First-principles data

compound	symmetry	case	measured	theory	remark	result
SnGe2	P-3m1	-	-	GGA-PBEsol	-	volume 26.7 Å3/atom
Mg$_2$VN$_3$	C2/c, monoclinic	-	-	GGA-PBEsol	without LO-TO splitting	ω$_{max}$(Γ) 796 cm⁻¹
In$_4$I$_2$BrCl	Cm, monoclinic	-	-	GGA-PBEsol	-	crystallographic density D$_x$ 4.573 g/cm3; mean NN distance 2.773 Å; unit-cell edge length a 10.46 Å; b 5.394 Å; c 11.48 Å; β (conventional cell) 111.7 degrees
LaSeCl	Pnma	-	-	GGA-PBEsol	-	volume 24.3 Å3/atom
Sn$_2$GeSiO$_6$	R3, rhombohedral	-	-	rVV10	-	volume 14.6 Å3/atom
Li$_2$O	Fm$\bar{3}$m, cubic	-	volume 8.19 Å³/atom (diffraction)	DFT-LDA	-	volume 7.8 Å3/atom
Zr$_2$PdBi$_3$	P$\bar{4}$m2, tetragonal	-	-	HSE	without LO-TO splitting	ω$_{max}$(Γ) 168 cm⁻¹
Ga3BP4	R3m	-	-	r2SCAN+D3(BJ)-ATM	doubtful	average high-frequency dielectric constant 9.577; long-wavelength index of refraction (isotropic average) 3.095
Sr$_2$Cr$_3$As$_2$O$_2$	I$\bar{4}$m2, tetragonal	-	-	GGA-PBEsol	without LO-TO splitting	ω$_{max}$(Γ) 501 cm⁻¹
tetragonal PtS	-	under uniaxial strain of -1% in the [100] direction	-	GFN1-xTB (tight binding)	-	ΔE vs. the undeformed cell 0.365 meV/atom; uniaxial stress (+ tensile, − compressive) -0.603 GPa
HfZr$_2$Cu	P4/mmm, tetragonal	-	-	BEEF-vdW	-	electronic density of states near the Fermi level (within about 0.4 eV) 0.922 states/eV per atom
V$_3$Si	P4/mmm, tetragonal	-	V3Si (cubic, Pm-3n): formation enthalpy -154.9 kJ/mol	GGA-PBEsol	-	ΔH$_f$ -0.36 eV atom⁻¹
CoRhFeGa	Pmmm, orthorhombic	-	-	TM	-	volume 12.4 Å3/atom
Zr$_2$Pt$_2$GeSn	R3m, rhombohedral	-	-	DFT-LDA	doubtful: it includes the strain energy of another functional's geometry	ΔH$_f$ -1.04 eV atom⁻¹
BeZn3SeTe3	Cm	-	-	PET-OMAD-S (machine-learned potential)	-	G$_{VRH}$ 26.54 GPa; E$_{Hill}$ 68.39 GPa; Poisson's ratio (Voigt–Reuss–Hill average) 0.288; polycrystalline P-wave velocity 4.019 km/s; transverse sound velocity v$_t$ of the polycrystalline aggregate 2.192 km/s; Debye temperature from elastic constants 248.7 K
SrGdAu$_2$Ga$_2$	P$\bar{3}$m1, trigonal	-	-	MACE-MPA-0 (machine-learned potential)	without LO-TO splitting	ω$_{max}$(Γ) 160 cm⁻¹
Hg$_2$ZnSeTe$_2$	Imm2, orthorhombic	at 4.5 gigapascals	-	r²SCAN	-	longest Se–neighbour distance in the first coordination sphere 2.631 Å; volumetric strain -7.709 %
ZrTi$_5$C$_6$	P$\bar{3}$m1, trigonal	-	-	SCAN	-	electronic density of states near the Fermi level (within about 0.4 eV) 0.141 states/eV per atom
Mg$_3$ZnSeTe$_3$	Cm, monoclinic	biaxially strained by -1.5% in the (100) plane	-	PET-OMAD-S (machine-learned potential)	without LO-TO splitting	ω$_{max}$(Γ) 292 cm⁻¹
MgScZr	P4/nmm, tetragonal	-	-	MACE-MPA-0 (machine-learned potential)	-	ΔH$_f$ -0.03 eV atom⁻¹
ZnInGaTe$_2$S$_2$	P1, triclinic	-	-	MACE-MPA-0 (machine-learned potential)	-	volume 28.4 Å3/atom
CaMgSe$_2$	P4/mmm, tetragonal	-	-	DFT-LDA	-	ΔH$_f$ -1.65 eV atom⁻¹
CuInSb	Fmmm, orthorhombic	-	-	GGA-PBEsol	-	electronic density of states near the Fermi level (within about 0.2 eV) 0.373 states/eV per atom; ħω_p (directional average) 7.457 eV; bulk resistivity × MFP, directional mean 9.759 10⁻¹⁶ Ω m²
HfRhNiCu	Pmmm, orthorhombic	biaxially strained by +1.6% in the (001) plane	-	GGA-PBEsol	-	electronic density of states near the Fermi level (within about 0.2 eV) 0.268 states/eV per atom; average electron speed at the Fermi level 3.107 10⁵ m/s; mean in-plane stress (negative in compression) 4.366 GPa
Zr2SSeTe2	Imm2	-	-	GGA-PBEsol	-	wavenumber of the lowest-lying optical phonon at the Brillouin zone centre (negative if imaginary) 50.41 cm⁻¹
PbGe$_8$Si$_3$	P3m1, trigonal	-	-	optB88-vdW	-	ΔH$_f$ 0.13 eV atom⁻¹
Cu2ZnGeTe4	I-42m	+0.75% uniaxial strain along [100]	-	HISS	-	calculated E$_g$ 0.78 eV
ZnPbGeO$_4$	Pmc2$_1$, orthorhombic	-	-	HSE	doubtful	calculated E$_g$ 0.32 eV
Ca$_8$LiPd$_3$	P422, tetragonal	-	-	GGA-PBEsol	-	c$_{33}$ 50.47 GPa; c$_{44}$ 10.49 GPa; Poisson's ratio (Voigt–Reuss–Hill average) 0.314; polycrystalline P-wave velocity 4.029 km/s; transverse sound velocity v$_t$ of the polycrystalline aggregate 2.099 km/s; Debye temperature from elastic constants 231.2 K
TiAs$_2$O$_6$H$_2$	P$\bar{3}$, trigonal	lattice parameters set to TiAs$_2$O$_6$F$_2$ values	-	HSE06+D3(BJ)	without LO-TO splitting	ω$_{max}$(Γ) 2292 cm⁻¹
Cr$_2$MoVN$_4$	P3m1, trigonal	-	-	r2SCAN+rVV10	-	ΔH$_f$ -0.75 eV atom⁻¹
SrRuCuSi$_2$	I$\bar{4}$m2, tetragonal	-	-	AM05	-	electronic density of states near the Fermi level (within about 0.2 eV) 0.600 states/eV per atom